How well do first-principles methods describe C20H16Br2 (P-1)?

Volume: calculated: PET-OMat-S+D3(BJ) (machine-learned potential) 10.27 Å³/atom; r²SCAN+rVV10 10.15 Å³/atom; r²SCAN+D3(BJ) 10.25 Å³/atom; r²SCAN+D3(BJ)+SOC 10.26 Å³/atom; HSE06+D3 10.65 Å³/atom; rVV10 10.23 Å³/atom; r²SCAN+D4 10.38 Å³/atom | experiment: 10.60 Å³/atom (133 K, diffraction)